La2Mg2Ru (I4/mmm, #139) by DFT-r2SCAN => mean Bader atomic volume of lanthanum 25.5 Å3, mean Bader atomic volume of magnesium 27.1 Å3, mean Bader atomic volume of ruthenium 26.7 Å3
Y2FeGe2 (C2/m, #12) by DFT-r2SCAN => elastic constant C46 4.3 GPa
C14H32Cl8Fe2N4O6 (P-1, #2) by r2SCAN+rVV10 => electric field gradient (EFG) Vzz at iron nuclei -1.35 ×10²¹ V/m², EFG asymmetry (Fe) 0.32
Cs2SrSn2Se4 (C2/m) by r2SCAN+rVV10 => E_f -1.27 eV per atom
Ti2AgN (R-3m, #166) by DFT-r2SCAN => spectral position of the reflectivity minimum 650 nm, minimum reflectance of the dip 45 %
BaYFe2O5 (P4/mmm, #123) by r2SCAN+U => magnetic moment 0.00 μB/atom
SmRhSi3 (I4mm) by DFT-r2SCAN => elastic constant C11 203 GPa, elastic constant C12 82.6 GPa, elastic constant C13 90.8 GPa, elastic constant C33 228 GPa, elastic constant C44 68.2 GPa, elastic constant C66 55.7 GPa
triclinic ruthenium tetraphosphide by DFT-r2SCAN => electron effective mass at 23° from the normal to the bc plane 0.39 m_e, effective mass of electrons at an angle of 34° to the normal of the ab plane 0.53 m_e, conduction-band effective mass at 20° to the b direction 0.91 m_e
Y (yttrium) (Fmm2, #42) by DFT-r2SCAN => cell volume per atom 33.5 Å3/atom; vs experiment: Y (P63/mmc): volume 33.01 Å³/atom (diffraction)
Fe5CoAl6 (P2/m, #10) by DFT-r2SCAN => E_f -0.24 eV per atom
TaVIr2 (P4/mmm, #123) by DFT-r2SCAN => resistivity × MFP, worst axis 23.8 ×10⁻¹⁶ Ω m²
Ti4PtN2 (Cmcm, #63) by DFT-r2SCAN => L* value 77, color coordinate a* 3, b* 2, chroma (C*ab) 4
InGa5Sn (P4/mmm, #123) by DFT-r2SCAN => shortest Ga–Ga bond length 2.86 Å, dNN(In–Ga) 2.86 Å, dNN(Ga–Sn) 2.96 Å
Cs3PrY2Se6 (C2/m, #12) by r2SCAN+rVV10 => dNN(Y–Se) 2.89 Å, dNN(Pr–Se) 2.98 Å, dNN(Cs–Se) 3.53 Å
Sr3In2Sn (Cmmm, #65) by DFT-r2SCAN => unscreened plasma energy of the conduction electrons 3.79 eV, minimum Drude plasma frequency over polarization directions 2.47 eV, lowest bulk plasmon energy 10.62 eV, −ε′/ε″ (633 nm) 0.83, solar absorptance at zero transmittance 35 %, visible light transmittance of a 10 nm film 40 %
Na6MnCl8 (Fm-3m) by r2SCAN+U => per-atom electron population of the occupied Mn(3d) states 5.2, VBM-referenced center of mass of the occupied Mn 3d partial DOS -2.62 eV, per-atom electron population of the occupied Cl(3p) states 5.7, VBM-referenced center of mass of the occupied Cl 3p partial DOS -1.99 eV
C12H13N3 (P-1, #2) by r2SCAN+rVV10 => energy above hull (E_hull) 190 meV atom⁻¹, cohesive energy per atom 4.91 eV per atom, ρ 1.33 g/cc
NaV2Br8 (C2/m, #12) by DFT-r2SCAN => TC 75 K, T_MFA 112 K, ΘCW 112 K, magnon energy bandwidth 69 meV
NiZr6N4 (Cmcm, #63) by DFT-r2SCAN => E_f -1.54 eV per atom
SrLa2S2F4 (I4/mmm, #139) by GW (G0W0@r2SCAN) => calculated minimum direct energy gap 3.63 eV, Z_VBM 0.78, quasi-particle pole strength at the conduction band bottom 0.81, calculated band gap with SOC 3.58 eV, calculated minimum vertical band gap in the presence of SOC 3.58 eV
antiperovskite Ni3PdN by DFT-r2SCAN => mean Bader atomic volume of nickel 9.8 Å3, mean Bader atomic volume of palladium 16.3 Å3, mean Bader atomic volume of nitrogen 7.8 Å3
ScNiRuZn (F-43m, #216) by DFT-r2SCAN => interband contribution to ε2 at 0.5 eV 70, interband contribution to ε2 at 0.75 eV 30, interband contribution to ε2 at 1 eV 29, interband contribution to ε2 at 1.25 eV 31, interband contribution to ε2 at 1.5 eV 21, interband contribution to ε2 at 2 eV 19
ThGe2 (thorium digermanide) (Cmcm, #63) by DFT-r2SCAN => calculated energy gap 0.00 eV
La2Pd4Pt2Ge (I4/mmm, #139) by DFT-r2SCAN => per-atom electron population of the occupied La(5d) states 1.9, La 5d-band center vs. EF (occupied states) -3.40 eV, per-atom electron population of the occupied La(4f) states 0.2, La 4f-band center vs. EF (occupied states) -2.77 eV, per-atom electron population of the occupied Pd(4d) states 9.3, Pd 4d-band center vs. EF (occupied states) -3.24 eV
Pd6In2Bi (P-62m, #189) by DFT-r2SCAN => E_f -0.39 eV per atom
Dy2Mo3Si4 (P21/c) by DFT-r2SCAN => resistivity × MFP, worst axis 60.0 ×10⁻¹⁶ Ω m²
Mg3Rh4Ge (R-3m, #166) by DFT-r2SCAN => bulk modulus B0 152 GPa
Pd14SnSb (P4/mmm) by DFT-r2SCAN => E_f -0.23 eV per atom
BaPt2SbAs (P2_1/m, #11) by DFT-r2SCAN => D(EF) with spin-orbit interaction 0.49 per eV per atom
CsMnPuS3 (Cmcm) by r2SCAN+rVV10 => E_f -1.69 eV per atom
ordered Sr0.8Ca0.2O (I4/m, #87) by DFT-r2SCAN => electron eff. mass (ab plane) 0.55 m_e, electron mass parallel to the c-axis 0.52 m_e
Li4NbO4 (I4/m, #87) by DFT-r2SCAN => volume-specific absorption cross-section σ_abs/V of a small sphere in H₂O (400–700 nm) 33 μm²/μm³, volume-specific absorption cross-section σ_abs/V of a small sphere in H₂O (700–1350 nm) 0.76 μm²/μm³